First-principles data

1. NbSb (space group Cmcm): r2SCAN meta-GGA density 8.65 g/cm³, energy above competing phases 69 meV/atom, cohesive energy 4.77 eV/atom, states at Fermi level 0.44 per eV per atom
2. Sn₂Te₃ (space group Pnma): HSE06 hybrid DFT (remark: without spin-orbit coupling) theoretical band gap 0.06 eV
3. Ta₂Be₃Zn (space group R-3m), (0001)-oriented surface: r2SCAN+rVV10 surface energy 2.79 J/m2
4. delafossite silver aluminate (space group R-3m), (01-12)-oriented surface: r2SCAN meta-GGA ionization energy 5.31 eV
5. Tb₃Co₂Ge₇ (space group Cmmm): r2SCAN, for the best-conducting or the mean polarisation (remark: above a zero of ε1 at 1.42 eV that is too damped to count) energy of the lowest plasmon for the best-conducting or the mean polarisation 16.57 eV
6. Na7Cd5 (space group C2/m), (100) surface: r2SCAN+rVV10 surface energy 0.44 J/m2
7. KPt₂S₃ (space group R-3m), gap: HSE06, wavelength: 1550, thickness: 500: r2SCAN with independent particles and HSE06's gap spread of the onset of absorption between polarisations 0.11 eV, absorption coefficient at 1550 nm 0.00 per μm, limiting solar efficiency of a film 500 nm thick 19.9 %, electronic permittivity by independent particles 7.63
8. chalcopyrite CuGaS2 (space group I-42d): Boltzmann equation in r2SCAN ratio of the best direction's lattice thermal conductivity to the worst's at 300 K by the Boltzmann equation in r2SCAN 1.13, lattice thermal conductivity in its worst direction at 300 K by the Boltzmann equation in r2SCAN 10.66 W/(m K), mean width of the phonons, as a share of their frequency, in r2SCAN at 300 K 2.8 %, mean lattice thermal conductivity at 300 K by the Boltzmann equation in r2SCAN 11.11 W/(m K); vs lab value: thermal conductivity = 9.3 W/(m K) (295 K)
9. strontium azide (Sr(N₃)₂) (space group Fddd), (0 0 1)-oriented surface: r2SCAN meta-GGA surface energy 0.36 J/m2
10. monoclinic palladium diselenide: r2SCAN+rVV10 net moment 0.00 μB/atom
11. Rb₂Te₃ (space group Pnma), temperature: 600, bands: hse06, doping: 19: r2SCAN's bands fitted to HSE06's (with spin-orbit coupling) band gap of the bands used, in HSE06 with spin-orbit coupling, negative for an overlap 1.37 eV
12. PrMg₄Ga₂ (space group Cmmm): r2SCAN meta-GGA density 4.01 g/cm³, energy above competing phases 8 meV/atom, states at Fermi level 0.40 per eV per atom